PBEsol run on Ti₂Pt₃ [Cmcm] finished: volume per atom = 15.3 Å^3/atom
r2SCAN run on Cs₂Rb₂Cd₄Sb₃As [I4mm] finished: volume per atom = 34.8 Å^3/atom
AM05 run on Rb₂PdH₂ [I4/mmm] finished: volume per atom = 23.8 Å^3/atom
HSE06 run on Be₄Sn₄P₄Bi₃Sb [P1] finished: volume per atom = 24.2 Å^3/atom
r2SCAN run on Pt2Pd3Cu [P4/mmm] finished: volume per atom = 14.5 Å^3/atom
HSE12s run on CaTa2Ru3 [P4/mmm] finished: volume per atom = 17.0 Å^3/atom
r2SCAN run on V₇Pd [Im3̄m] finished: volume per atom = 13.3 Å^3/atom
MACE-MPA-0 (machine-learned potential) run on brookite (titania) finished: volume per atom = 11.1 Å^3/atom; vs experimental value: volume 10.72 Å³/atom (diffraction)
BEEF-vdW run on K₂AcBiTe₄ [P2/m] finished: volume per atom = 41.0 Å^3/atom
PET-OMat-S (machine-learned potential) run on LaNiAl₄Ge₂ [R3̄m] finished: volume per atom = 19.8 Å^3/atom
HSE06 run on GaSiP [Cm] finished: volume per atom = 20.3 Å^3/atom
PET-OMAD-S (machine-learned potential) run on Sr4P2ClBr [P2/m] finished: volume per atom = 29.8 Å^3/atom